Simulation summary

* orthorhombic TiNbGa2 in Pmmm, -2.25% biaxial strain in the (001) plane: SevenNet-l3i5 (machine-learned potential) volume per atom 15.9 A^3/atom
* tetragonal HfTiZr2O8 in I-42m, -0.75% biaxial strain in the (110) plane: PET-OMat-S (machine-learned potential) volume per atom 11.2 A^3/atom
* K3CO3F in R-3c, +2% biaxial strain in the (10-10) plane: MACE-MPA-0 (machine-learned potential) volume per atom 17.5 A^3/atom; vs experiment: unstrained K3CO3F (R-3c): volume 16.27 Å³/atom (diffraction)
* Pb3HfNb2O9 in Cmmm, +2.4% biaxial strain in the (001) plane: PBE volume per atom 14.4 A^3/atom
* orthorhombic GeSi2C2Sn in Imm2, at 3 GPa: r2SCAN volume per atom 14.7 A^3/atom
* tetragonal Ca2ScVO6 in I4/m: SevenNet-0 (machine-learned potential) volume per atom 11.8 A^3/atom
* wurtzite AlN in P63mc, +1.5% biaxial strain in the (0001) plane: LAK volume per atom 10.7 A^3/atom; vs experiment: unstrained AlN (P63mc): volume 10.43 Å³/atom (diffraction)
* Sr2IrO2S2 in I4/mmm: PBEsol volume per atom 17.2 A^3/atom